Calculated properties

PBEsol gives Sr2PdCuAs2 (P-6m2) (remark: doubtful) a phonon-limited resistivity at 300 K of 26.3 μΩ cm.
PBEsol predicts that AuCu4In (F-43m) has a density of states within about 0.2 eV of the Fermi level of 0.387 states/eV per atom.
WC predicts that K2LaBiTe4 (P2/m) has a formation energy of -1.01 eV per atom.
LDA gives NaCl-type CaTe a volume of 30.0 Å³ per atom. In experiments on CaTe (Fm-3m), the volume is 31.93 Å³/atom (diffraction).